DFT results

| crystal | space group | case | functional | volume per atom [A^3/atom] | experiment |
|---|---|---|---|---|---|
| CsBaSb | P4/nmm | - | LDA | 47.4 | - |
| orthorhombic FrAuSe | Cmcm, No. 63 | - | r²SCAN+D3(BJ)-ATM | 40.8 | - |
| orthorhombic Cr3B4 | Immm, No. 71 | - | HSE | 7.7 | volume 8.20 Å³/atom (diffraction) |
| orthorhombic Cd3S2Se | Immm, No. 71 | under 1.5 GPa | MS-B86bl | 21.1 | - |
| Ti2AlN MAX phase | - | - | MS-B86bl | 13.2 | - |
| In2BAl2Sb5 | Imm2 | - | r²SCAN | 29.0 | - |
| LaZnP | Cmcm | - | PET-OMat-S (machine-learned potential) | 21.1 | - |
| Sc4Al3 | P6/mmm | - | r²SCAN+rVV10 | 20.1 | - |
| orthorhombic Hg2Zn3S4Se | Imm2, No. 44 | - | GGA-PBEsol | 22.1 | - |
| trigonal Ga2Al2AsSb3 | P3m1, No. 156 | - | LDA | 26.9 | - |
| rhombohedral Ag2HfCl6 | R-3, No. 148 | - | vdW-DF3-opt1 | 23.4 | - |
| orthorhombic Pt2PdGe | Fmmm, No. 69 | - | HSE | 15.0 | - |